At the optB88-vdW level, Cu<sub>6</sub>GeSi (Pmm2) (-3% uniaxial strain along [100]) shows a density of states N(E) averaged over approximately E<sub>F</sub> ± 0.2 eV of 0.269 states/eV per atom.

At the LDA level, Cd<sub>2</sub>HgS<sub>4</sub>Zn (Pm) (Pm order with 62% unlike pairs) shows a calculated band-gap energy of 0.49 eV.

According to PBEsol, orthorhombic calcium zirconium trioxide (Pnma) has an a of 5.746 Å, a cell parameter along the b axis of 7.973 Å, a unit cell dimension c of 5.551 Å, a density of 4.683 g/cm3 and an average nearest-neighbor distance ⟨d<sub>NN</sub>⟩ of 2.134 Å. When it is measured, a = 5.761, b = 8.021, c = 5.594 Å (on the paper's own axes) and the density is 4.621 g/cm³ (perovskite type, X-ray cell volume).

According to SevenNet-l3i5 (machine-learned potential), BaH<sub>5</sub>RhSr (Imm2) (-1.2% uniaxial strain along [100]) has a V/N of 15.1 Å³ per atom.

At the PBEsol level, NpOs<sub>2</sub>Si<sub>2</sub> (I4/mmm) shows an enthalpy of formation of -0.35 eV/atom.

At the r2SCAN+D3(BJ) level, C<sub>2</sub>H<sub>4</sub>O<sub>2</sub>SSe (Pc) (-3% uniaxial strain along [010]) shows an electron effective mass m* of 1.06 m_0.

According to vdW-DF3-opt2, half-Heusler HfPbPt has a frequency of the lowest Γ-point optical mode (negative values denote imaginary frequencies) of 128.8 cm-1.

According to MACE-MPA-0 (machine-learned potential), cubic Laves phase Co<sub>2</sub>Y has a V/N of 15.4 Å³ per atom. Experimentally, it has a volume of 15.65 Å³/atom (diffraction).

According to PET-OMat-S (machine-learned potential), AlW<sub>5</sub> (C2/m) has a V/N of 16.0 Å³ per atom.

According to r2SCAN, scheelite-type zirconium(IV) silicate (at 16 GPa) has a V/N of 9.3 Å³ per atom. As measured, ZrSiO4 (I41/a) at ambient pressure has a volume of 9.81 Å³/atom (diffraction).

According to HSE06+D3, Bi<sub>3</sub>S<sub>9</sub>Sb<sub>2</sub>Sc (P3m1) has a V/N of 24.9 Å³ per atom.

According to PBEsol, Se<sub>4</sub>V<sub>3</sub> (P-1) has a density of states N(E) averaged over approximately E<sub>F</sub> ± 0.4 eV of 0.631 states/eV per atom and a largest on-site spin moment of 1.565 Bohr magnetons.

At the r2SCAN level, Se<sub>5</sub>Ti<sub>3</sub> (C2/c) shows a density of states N(E) averaged over approximately E<sub>F</sub> ± 0.4 eV of 0.675 states/eV per atom.

At the r2SCAN level, tungsten dinitride (R-3m) shows an elastic tensor component C<sub>13</sub> of 294.5 GPa, an elastic tensor component C<sub>33</sub> of 456.8 GPa, an elastic tensor component C<sub>44</sub> of 159.3 GPa, a ν<sub>VRH</sub> of 0.410, a polycrystalline P-wave velocity of 5.968 km s⁻¹ and a transverse elastic wave velocity in the polycrystal of 2.334 km s⁻¹.

According to PBEsol, FeMn<sub>2</sub>MoO<sub>6</sub> (R3) (remark: doubtful) has a density of states N(E) averaged over approximately E<sub>F</sub> ± 0.2 eV of 0.583 states/eV per atom and a spin polarization near the Fermi level of -59.10 %.

At the PBEsol level, Co<sub>3</sub>MnPt<sub>2</sub> (C2/m) shows a V/N of 12.4 Å³ per atom.

According to HSE06, AlMgRu (Amm2) (on the lattice of MgRuGa) has a calculated band-gap energy of 0.00 eV.

At the vdW-DF level, C<sub>4</sub>LaNi<sub>2</sub> (I4<sub>1</sub>/amd) (remark: doubtful: it includes the strain energy of another functional's geometry) shows an enthalpy of formation of 0.63 eV/atom.

At the PET-MAD-S 1.6 (machine-learned potential) level, Al<sub>4</sub>AsBiPSb (Pm) shows a modulus of rigidity (Hill average) of 30.99 GPa, a polycrystalline Young's modulus (Hill) of 78.89 GPa, a ν<sub>VRH</sub> of 0.273, a polycrystalline P-wave velocity of 4.781 km s⁻¹, a transverse elastic wave velocity in the polycrystal of 2.673 km s⁻¹ and a θ<sub>D</sub> from elastic constants of 298.8 K.

According to MACE-MPA-0 (machine-learned potential), Al<sub>2</sub>GeMgO<sub>6</sub> (R3) has a bulk modulus of 199 GPa.

At the PBEsol level, Hg<sub>2</sub>S<sub>4</sub>SeZn<sub>3</sub> (I-4m2) shows a V/N of 22.2 Å³ per atom.

At the v2-sregTM level, SbTe<sub>6</sub>Ti<sub>3</sub> (R-3) (on the lattice of Ti3VTe6) shows a density of states N(E) averaged over approximately E<sub>F</sub> ± 0.2 eV of 0.715 states/eV per atom.

At the PBEsol level, vacancy-ordered double perovskite cesium hexachloroplatinate(IV) (+0.8% uniaxial strain along [110]) shows a static dielectric constant ε<sub>0</sub> of 5.6.

According to PBEsol, Hg<sub>3</sub>STe<sub>3</sub>Zn (R3m) has a modulus of rigidity (Hill average) of 14.52 GPa, a polycrystalline Young's modulus (Hill) of 39.37 GPa, an elastic tensor component C<sub>11</sub> of 70.10 GPa, an elastic tensor component C<sub>12</sub> of 37.23 GPa, an elastic tensor component C<sub>13</sub> of 29.28 GPa and an elastic tensor component C<sub>33</sub> of 76.81 GPa.